Computed values

formula  symmetry  case  functional  remark  result  experimental value
Nb4WCN4  R3m, no. 160  -  PET-OMat-S (machine-learned potential)  -  c44 146.8 GPa; Hill-averaged Poisson ratio 0.351; speed of sound (longitudinal, polycrystalline) 6.708 km s⁻¹; aggregate shear-wave velocity VS 3.211 km s⁻¹; Debye temperature from elastic constants 482.7 K  -
Cu2SSe  P-6m2  -  PBEsol  -  c44 -5.57 GPa  -
Na2TaNbO6  R-3  -  MACE-MPA-0 (machine-learned potential)  -  c44 24.58 GPa; Hill-averaged Poisson ratio 0.326; speed of sound (longitudinal, polycrystalline) 6.028 km s⁻¹; aggregate shear-wave velocity VS 3.064 km s⁻¹; Debye temperature from elastic constants 442.8 K  -
Ta2NbN3  P-62c  -  PET-OMat-S (machine-learned potential)  -  c44 188.9 GPa  -
Zn4Te3Se  P-43m, no. 215  -  LDA  -  c44 35.89 GPa; Hill-averaged Poisson ratio 0.302; speed of sound (longitudinal, polycrystalline) 4.004 km s⁻¹; aggregate shear-wave velocity VS 2.134 km s⁻¹; Debye temperature from elastic constants 240.5 K  -
TaNb3VN5  R3m, no. 160  -  PET-MAD-S 1.6 (machine-learned potential)  -  c44 155.0 GPa; Hill-averaged Poisson ratio 0.344; speed of sound (longitudinal, polycrystalline) 6.272 km s⁻¹; aggregate shear-wave velocity VS 3.057 km s⁻¹; Debye temperature from elastic constants 468.8 K  -
Ta3Nb5C8  P3m1, no. 156  -  PET-OMat-S (machine-learned potential)  -  c44 49.59 GPa; Hill-averaged Poisson ratio 0.342; speed of sound (longitudinal, polycrystalline) 6.375 km s⁻¹; aggregate shear-wave velocity VS 3.128 km s⁻¹; Debye temperature from elastic constants 460.7 K  -
FeCo2Ni  P4/mmm  -  EAM (force field)  -  c44 104.9 GPa; Hill-averaged Poisson ratio 0.342; speed of sound (longitudinal, polycrystalline) 5.251 km s⁻¹; aggregate shear-wave velocity VS 2.576 km s⁻¹; Debye temperature from elastic constants 385.0 K  -
MgCdHf2O6  R3  -  SevenNet-l3i5+D3(BJ) (machine-learned potential)  -  c44 46.88 GPa; Hill-averaged Poisson ratio 0.326; speed of sound (longitudinal, polycrystalline) 5.262 km s⁻¹; aggregate shear-wave velocity VS 2.675 km s⁻¹; Debye temperature from elastic constants 386.7 K  -
Sc2InAlN4  P4/mmm, no. 123  -  PET-OMAD-S (machine-learned potential)  -  c44 131.8 GPa; Hill-averaged Poisson ratio 0.226; speed of sound (longitudinal, polycrystalline) 8.205 km s⁻¹; aggregate shear-wave velocity VS 4.881 km s⁻¹; Debye temperature from elastic constants 724.4 K  -
VMnFe4  P-6m2, no. 187  -  MACE-MPA-0 (machine-learned potential)  -  c44 61.37 GPa  -
2H-gallium antimonide  -  at 0.5 gigapascals  PBE  doubtful  c44 22.64 GPa; Hill-averaged Poisson ratio 0.269; speed of sound (longitudinal, polycrystalline) 3.913 km s⁻¹; aggregate shear-wave velocity VS 2.201 km s⁻¹; Debye temperature from elastic constants 235.5 K  GaSb (F-43m) at ambient pressure: longitudinal speed of sound = 4.3 km/s, transverse speed of sound = 2.52 km/s, Debye temperature = 266 K; GaSb (sphalerite, F-43m) at ambient pressure: Poisson's ratio = 0.3
rock-salt hafnium nitride  -  -  PW91  -  c44 116.8 GPa; Hill-averaged Poisson ratio 0.259; speed of sound (longitudinal, polycrystalline) 5.936 km s⁻¹; aggregate shear-wave velocity VS 3.386 km s⁻¹; Debye temperature from elastic constants 493.8 K  C44 = 150 GPa (295 K, neutron scattering), Poisson's ratio = 0.25 (cubic), Debye temperature = 291 K (NaCl type, 298 K, diffraction, X-ray Debye-Waller factors)
HfZrN2  P-6m2  -  SevenNet-l3i5 (machine-learned potential)  -  c44 118.6 GPa; Hill-averaged Poisson ratio 0.286; speed of sound (longitudinal, polycrystalline) 6.581 km s⁻¹; aggregate shear-wave velocity VS 3.604 km s⁻¹; Debye temperature from elastic constants 523.0 K  -
Ba2SnZrO6  P4/mmm, no. 123  -  SevenNet-l3i5 (machine-learned potential)  -  c44 84.89 GPa  -
Al4Sb3As  P-43m, no. 215  -  PBE  -  c44 38.96 GPa  -